Calculated properties

* C2 Cs2 Pt1 (P-3m1), +1.5% strain applied along the [0001] axis: PBEsol volume 28.5 Å³ per atom; vs measured: unstrained C2 Cs2 Pt1 (P-3m1): volume = 28.71 Å³/atom (diffraction)
* As1 Sb1 Si2 Te5 (P3m1), P3m1 chemical order, 10% hetero-pairs: rev-vdW-DF2 density of states within about 0.4 eV of the Fermi level 0.346 states/eV per atom, energy relative to the P3m1 order with 20% unlike pairs 8.653 meV/atom
* zincblende ZnS (F-43m), shear strain of +1.2% between the [001] and [110] directions: HSE06@PBE theoretical band gap 3.37 eV; vs measured: unstrained ZnS (zincblende, F-43m): band gap = 3.7 eV (300 K)
* Mg1 O2 Zn1 (R-3m): PBE lattice constant a 3.042 Å, lattice constant c 14.81 Å, density 5.108 g/cm³, mean distance to the nearest neighbour 2.135 Å, shortest distance from O to its first shell of neighbours 2.122 Å, longest distance from O to its first shell of neighbours 2.171 Å
* hexagonal Na3Bi (P63/mmc): optB88-vdW volume 31.0 Å³ per atom
* hcp Tc (P63/mmc): MACE-MPA-0 (machine-learned potential) shear modulus (Hill average) 87.19 GPa, Young's modulus (Hill average) 237.9 GPa, energy relative to the fcc structure -84.30 meV/atom, Poisson's ratio (Hill average) 0.364, longitudinal speed of sound in a polycrystal 6.071 km/s, transverse speed of sound in a polycrystal 2.805 km/s; vs measured: shear modulus = 123 GPa (hcp, polycrystal, 298 K), Young's modulus = 322 GPa (hcp, polycrystal, 298 K), Poisson's ratio = 0.309 (hcp, polycrystal, 298 K), longitudinal speed of sound = 6220 m/s (hcp, polycrystal, 298 K), transverse speed of sound = 3270 m/s, or 3.27 km/s (hcp, polycrystal, 298 K)
* B4N3P (Pmm2), +2.4% uniaxial strain along [010]: PBEsol theoretical band gap 0.00 eV
* Ag1 Cr1 Te2 (R3m), ε$_{biax}$ = +1% in the (0001) plane: SevenNet-l3i5 (machine-learned potential) volume 26.9 Å³ per atom
* Mo1 Nb1 Se8 W2 (P-6m2), constrained to the NbW$_{2}$MoS$_{8}$ lattice: r2SCAN density of states within about 0.4 eV of the Fermi level 0.211 states/eV per atom
* Ge1 Mg2 O6 Si1 (R3): PBE lowest optical phonon at the zone centre (negative if imaginary) 230.6 cm⁻¹
* C2 Si1 Ti1 (P6$_{3}$mc): PET-OMAD-S (machine-learned potential) (remark: without LO-TO splitting) highest zone-center phonon 784 cm⁻¹
* WZ InP, -0.8% strain applied along the [1-100] axis: PBEsol lowest optical phonon at the zone centre (negative if imaginary) 50.88 cm⁻¹
* Mo2 Ta1 (Fmmm): PBE longest distance from Mo to its first shell of neighbours 3.238 Å
* In2TeSe (P3m1): PET-OMAD-S+D3(BJ) (machine-learned potential) formation energy -0.30 eV per atom
* HfTi3N4 (C2/m): GFN1-xTB (tight binding) volume 9.4 Å³ per atom
* Ga2O3 (Pbcn): PBE (remark: without LO-TO splitting) highest zone-center phonon 682 cm⁻¹; vs measured: Ga2O3 (monoclinic beta, C2/m): highest zone-centre phonon = 766.9 cm⁻¹ (single crystal, 293 K, polarized micro-Raman)